1. NbW2MoS8 [P3m1], neutral S vacancy (site 7 of 8), 36-atom cell, chemical potentials of the pure elements: PBE+D3(BJ) formation energy E_f 3.62 eV
2. SnPbF4 [P4/mmm]: WC (remark: doubtful: it includes the strain energy of another functional's geometry) ΔE_mix vs. Fm-3m PbF2 and Fm-3m SnF2 0.444 meV atom⁻¹
3. HfSnSe2Te2 [Pm], sheet, 1 layer: PBE+D3(BJ) formation energy from the elements -0.52 eV atom⁻¹
4. HfGeSi2O8 [I-4m2]: WC harmonic mean of the directional hole effective masses 1.990 m₀
5. 2H-WS2 [P63/mmc], neutral W vacancy, 24-atom cell, S-rich: optB88-vdW formation energy E_f 2.89 eV
6. CdMg3Zn2Se6 [P3m1]: vdW-DF-cx CBM effective mass 0.14 m₀
7. MnSb4 [C2/m], (110) surface, 7.9 Å film: DFT-PBE net spin moment 0.68 μB/atom
8. ZrOs [Pm-3m]: DFT-r2SCAN electronic DOS in a window of about ±0.4 eV centered on the Fermi energy 0.190 states/eV per atom
9. Sn3Si4Ge7 [I-4m2], neutral Sn vacancy (site 2 of 2), 28-atom cell, chemical potentials of the pure elements: DFT-r2SCAN (remark: doubtful: it includes the strain energy of another functional's geometry) formation energy E_f 3.09 eV
10. Li2AgAl [F-43m], (110) surface, 8.8 Å film: DFT-PBEsol average distance from each atom to its closest neighbor 2.620 angstrom, vertical distance between the film's topmost and bottommost nuclei 6.742 angstrom, separation of the closest pair of atoms 2.557 angstrom
11. HfWO4 [P4/mmm], Hf-site La, 1 out of 4: DFT (LDA) (remark: doubtful: it includes the strain energy of another functional's geometry) energy of substitution 0.06 eV
12. Ti2HfCN2 [Imm2], neutral C vacancy, 30-atom simulation cell: DFT-r2SCAN electronic DOS in a window of about ±0.4 eV centered on the Fermi energy 0.354 states/eV per atom
13. rutile (TiO2): DFT-PBEsol cell length a 4.594 angstrom, cell length c 2.941 angstrom, density 4.274 g/cc, average distance from each atom to its closest neighbor 1.943 angstrom, separation of the closest pair of atoms 1.943 angstrom; vs experiment: a = 4.593 Å (rutile), density = 4.25 g/cm³ (rutile)
14. Au3Ag [R-3m], neutral Au vacancy (site 1 of 4), 32-atom simulation cell: DFT-PBEsol (remark: doubtful) electronic DOS in a window of about ±0.4 eV centered on the Fermi energy 0.354 states/eV per atom
15. LuScSi2O7 [C2]: DFT-PBEsol harmonic mean of the directional hole effective masses 3.068 m₀, Hill shear modulus 67.89 GPa, Hill Young's modulus E_H 178.1 GPa, largest normal-mode wavenumber at the simulation cell's Brillouin-zone center 1087 1/cm, ΔE_mix vs. C2/m Sc2Si2O7 and C2/m Lu2Si2O7 0.714 meV atom⁻¹, VRH Poisson's ratio 0.311
16. InGaN2 [C2/m]: PET-OMat-S (machine-learned potential) Hill shear modulus 65.99 GPa, Hill Young's modulus E_H 175.6 GPa, VRH Poisson's ratio 0.331, longitudinal wave velocity of the polycrystalline aggregate 5.811 km s⁻¹, speed of sound (shear waves, polycrystal) 2.922 km s⁻¹, Debye temperature from elastic constants 433.2 K
17. RuNiSi4, (101) film, about 13 Å thick ({111} on the underlying cubic axes): vdW-DF-cx work function 5.11 eV
18. WMoC2S2 [Cm], (010) surface, 3.7 Å film: DFT (LDA) work function 5.45 eV
19. HfPt2S6 [P-31m], sheet, 1 layer: HSE06@PBE CBM depth below vacuum 4.36 eV
20. Ni3CuAl4 [P4/mmm], Ni-site Pt (site 2 of 3), 1 out of 12: DFT-r2SCAN electronic DOS in a window of about ±0.4 eV centered on the Fermi energy 0.307 states/eV per atom
21. Li2TaNbO6 [R3], Ti substituting for Nb, 1 in 4: DFT-PBEsol total magnetization of the cell 1 μ_B, largest on-site spin moment 0.100 μ_B
22. Ge2TeSe [Pmc2_1]: GLLB-SC theoretical VBM–CBM gap 0.78 eV
23. HfZrO4 [P2_1]: DFT (LDA) cell volume per atom 11.2 Å^3/atom
24. BiSb3Te6 [Cm], neutral Bi-on-Sb antisite (site 3 of 3), 30-atom cell, from the pure elements: PBE+D4 formation energy E_f -0.30 eV